First-principles data

## silver metatitanate (C2/c, monoclinic)
r2SCAN+rVV10, harmonic results
r2SCAN frequency of the lowest optical mode at Γ (negative values denote imaginary frequencies): 5 cm⁻¹
highest Γ-point phonon frequency without LO-TO splitting (r2SCAN): 723 cm⁻¹
DFT (r2SCAN) frequency of the lowest-lying period-doubling lattice mode (imaginary taken as negative): 4 cm⁻¹
softest unstable phonon frequency calculated with the r2SCAN functional (negative, or 0 if there is none): -10 cm⁻¹
maximum phonon frequency (r2SCAN): 737 cm⁻¹

## LiInSi₂O₆ pyroxene
r2SCAN+rVV10, harmonic results
r2SCAN frequency of the lowest optical mode at Γ (negative values denote imaginary frequencies): 102 cm⁻¹
highest Γ-point phonon frequency without LO-TO splitting (r2SCAN): 1061 cm⁻¹
DFT (r2SCAN) frequency of the lowest-lying period-doubling lattice mode (imaginary taken as negative): 42 cm⁻¹
softest unstable phonon frequency calculated with the r2SCAN functional (negative, or 0 if there is none): 0 cm⁻¹
maximum phonon frequency (r2SCAN): 1158 cm⁻¹
first moment of the normalized r2SCAN phonon density of states: 480 cm⁻¹

## Mg6SiO8 (Fm-3m)
r2SCAN, harmonic results
r2SCAN frequency of the lowest optical mode at Γ (negative values denote imaginary frequencies): 221 cm⁻¹
highest Γ-point phonon frequency without LO-TO splitting (r2SCAN): 664 cm⁻¹
DFT (r2SCAN) frequency of the lowest-lying period-doubling lattice mode (imaginary taken as negative): 155 cm⁻¹
softest unstable phonon frequency calculated with the r2SCAN functional (negative, or 0 if there is none): 0 cm⁻¹
maximum phonon frequency (r2SCAN): 806 cm⁻¹
first moment of the normalized r2SCAN phonon density of states: 437 cm⁻¹

## strontium scandium oxide (Sr₃Sc₄O₉) (R3, rhombohedral)
r2SCAN, harmonic results
r2SCAN frequency of the lowest optical mode at Γ (negative values denote imaginary frequencies): 39 cm⁻¹
highest Γ-point phonon frequency without LO-TO splitting (r2SCAN): 732 cm⁻¹
DFT (r2SCAN) frequency of the lowest-lying period-doubling lattice mode (imaginary taken as negative): -17 cm⁻¹
softest unstable phonon frequency calculated with the r2SCAN functional (negative, or 0 if there is none): -17 cm⁻¹
maximum phonon frequency (r2SCAN): 732 cm⁻¹

## ordered Cd₀.₈Zn₀.₂S (I-4, tetragonal)
r2SCAN+rVV10, harmonic results
r2SCAN frequency of the lowest optical mode at Γ (negative values denote imaginary frequencies): 59 cm⁻¹
highest Γ-point phonon frequency without LO-TO splitting (r2SCAN): 307 cm⁻¹
DFT (r2SCAN) frequency of the lowest-lying period-doubling lattice mode (imaginary taken as negative): 40 cm⁻¹
softest unstable phonon frequency calculated with the r2SCAN functional (negative, or 0 if there is none): 0 cm⁻¹
maximum phonon frequency (r2SCAN): 318 cm⁻¹
first moment of the normalized r2SCAN phonon density of states: 183 cm⁻¹

## HfVSi (P4/nmm)
r2SCAN, harmonic results
r2SCAN frequency of the lowest optical mode at Γ (negative values denote imaginary frequencies): 116 cm⁻¹
highest Γ-point phonon frequency without LO-TO splitting (r2SCAN): 395 cm⁻¹
DFT (r2SCAN) frequency of the lowest-lying period-doubling lattice mode (imaginary taken as negative): 79 cm⁻¹
softest unstable phonon frequency calculated with the r2SCAN functional (negative, or 0 if there is none): 0 cm⁻¹
maximum phonon frequency (r2SCAN): 396 cm⁻¹
first moment of the normalized r2SCAN phonon density of states: 245 cm⁻¹

## calcium zinc fluoride (CaZnF₄) (I4₁/a, tetragonal)
r2SCAN, harmonic results
r2SCAN frequency of the lowest optical mode at Γ (negative values denote imaginary frequencies): 79 cm⁻¹
highest Γ-point phonon frequency without LO-TO splitting (r2SCAN): 481 cm⁻¹
DFT (r2SCAN) frequency of the lowest-lying period-doubling lattice mode (imaginary taken as negative): 32 cm⁻¹
softest unstable phonon frequency calculated with the r2SCAN functional (negative, or 0 if there is none): 0 cm⁻¹
maximum phonon frequency (r2SCAN): 523 cm⁻¹
first moment of the normalized r2SCAN phonon density of states: 256 cm⁻¹
observed: highest zone-centre phonon 474 cm⁻¹ (scheelite, single crystal, 300 K, Raman scattering)

## La2Co17 (R-3m)
r2SCAN, harmonic results
r2SCAN frequency of the lowest optical mode at Γ (negative values denote imaginary frequencies): 54 cm⁻¹
highest Γ-point phonon frequency without LO-TO splitting (r2SCAN): 310 cm⁻¹
DFT (r2SCAN) frequency of the lowest-lying period-doubling lattice mode (imaginary taken as negative): -79 cm⁻¹
softest unstable phonon frequency calculated with the r2SCAN functional (negative, or 0 if there is none): -79 cm⁻¹
maximum phonon frequency (r2SCAN): 310 cm⁻¹